## Au4InSb3 (#65), -1.5% (010) biaxial strain
BEEF-vdW results
volume: 24.2 Å³ per atom

## Cs2HfBr5I (#107)
r²SCAN+rVV10 results
formation energy: -2.06 eV per atom

## Mg2YAsO6 (R3), R3 order with 23% unlike pairs
DFT-r2SCAN results
calculated band gap: 4.44 eV

## CaHOBr (P63mc)
optB88-vdW results
shear modulus (Hill average): 20.13 GPa
Young's modulus (Hill average): 52.44 GPa
elastic constant C11: 81.41 GPa
elastic constant C12: 36.56 GPa
elastic constant C13: 25.57 GPa

## Ba2Pb2Sb2O (#139)
N12 results
calculated band gap: 0.00 eV

## alpha-O (#12), pressurized to 3 GPa
HISS results
largest spin moment on one atom: 0.660 μB

## PdAu (#221)
r²SCAN+SOC results
calculated band gap: 0.00 eV

## SrPbHgO2Cl2 (#8)
DFT-PBEsol results
volume: 21.4 Å³ per atom

## MnV2S6 (#12)
r²SCAN+D3(BJ) results
remark: doubtful
density of states within about 0.2 eV of the Fermi level: 0.263 states/eV per atom
spin polarisation near the Fermi level: -53.52 %
largest spin moment on one atom: 2.214 μB

## Sc2NaAgTe4 (Ima2)
PET-MAD-S 1.6 (machine-learned potential) results
volume: 27.8 Å³ per atom

## NbMnCoPt (#47)
DFT-PBEsol results
formation energy: -0.35 eV per atom

## GaBNSb (#156), pressurized to 1.5 GPa
r²SCAN+rVV10 results
change in volume: -1.949 %

## Cs2PbHgCl6 (#123), P4/mmm atomic arrangement with 33% mixed pairs
DFT-HSE06 results
calculated band gap: 1.13 eV

## Sb3Ga3N5As (#156), +1% (0001) biaxial strain
r²SCAN+D3(BJ) results
volume: 17.7 Å³ per atom

## Nb7Mn (#139)
DFT-r2SCAN results
bulk modulus: 183 GPa

## Ir5RhCo10 (#21)
DFT-PBEsol results
density of states within about 0.4 eV of the Fermi level: 1.472 states/eV per atom
spin polarisation near the Fermi level: -8.86 %
largest spin moment on one atom: 1.329 μB

## YAgSe2 (#12), +3% biaxial (100) strain at constant perpendicular cell length
SCAN+rVV10 results
calculated band gap: 2.07 eV

## Tl2SnSe3 (#2)
PET-OMAD-S (machine-learned potential) results
lowest optical phonon at the zone centre (negative if imaginary): 18.18 cm⁻¹

## ordered Mg0.2Cd0.4Hg0.4Se (#119)
DFT-HSE06 results
calculated band gap: 0.97 eV

## CoPtPdSi3 (#99), pressurized to 20 GPa
DFT-r2SCAN results
lattice constant a: 2.809 Å
lattice constant c: 9.013 Å
density: 10.38 g/cm³
mean distance to the nearest neighbour: 2.452 Å
shortest distance from Co to its first shell of neighbours: 2.339 Å
longest distance from Co to its first shell of neighbours: 2.350 Å

## L12 Pt3Ag (#221), +2.25% uniaxial deformation along [111], cell otherwise fixed
M11-L results
remark: doubtful: the k-mesh, or the interpolation on it, may be too coarse
density of states within about 0.2 eV of the Fermi level: 0.817 states/eV per atom

## Ni4Cu5Ru3 (P3m1)
DFT-HSE06 results
calculated band gap: 0.00 eV

## Ba2TiTaO6 (#225), pressurized to 3 GPa
r²SCAN-L results
density of states within about 0.2 eV of the Fermi level: 0.229 states/eV per atom

## NaBe4P3 (#166), lattice fixed to that of NaBe4As3
DFT-HSE06 results
calculated smallest direct gap: 2.652 eV

## Fe2Mo (#194), +0.75% (11-20) biaxial strain
EAM (force field) results
energy relative to the unstrained cell: 1.636 meV/atom
mean in-plane stress, positive in tension: 2.649 GPa

## MnIr2Zn (#225)
DFT-r2SCAN results
remark: not the ground state
volume: 13.6 Å³ per atom

## LaYCu2Ni2 (#164)
DFT-PBEsol results
density of states within about 0.2 eV of the Fermi level: 0.671 states/eV per atom

## ScTaC2 (#59), uniaxial strain ∥ [100]: -2%
DFT-r2SCAN results
density of states within about 0.2 eV of the Fermi level: 0.119 states/eV per atom
energy relative to the unstrained cell: 6.983 meV/atom
uniaxial stress, positive in tension: -9.510 GPa

## IF5 (#36), pressurized to 3 GPa
rev-vdW-DF2 results
volume: 14.1 Å³ per atom
experiment: IF5 (C2/c) at ambient pressure: volume 15.91 Å³/atom (diffraction)

## InTaO4 (#18)
MS2 results
remark: doubtful: it includes the strain energy of another functional's geometry
energy relative to the P2/c order: 77.73 meV/atom

## NaLiNb2Te4 (P-3m1), on the lattice of NaLiNb2Se4
DFT (LDA) results
calculated band gap: 0.48 eV

## Sr2ZrPt3Sb4 (#115), +2.4% biaxial (001) strain at constant perpendicular cell length
DFT-HSE06 results
density of states within about 0.2 eV of the Fermi level: 0.358 states/eV per atom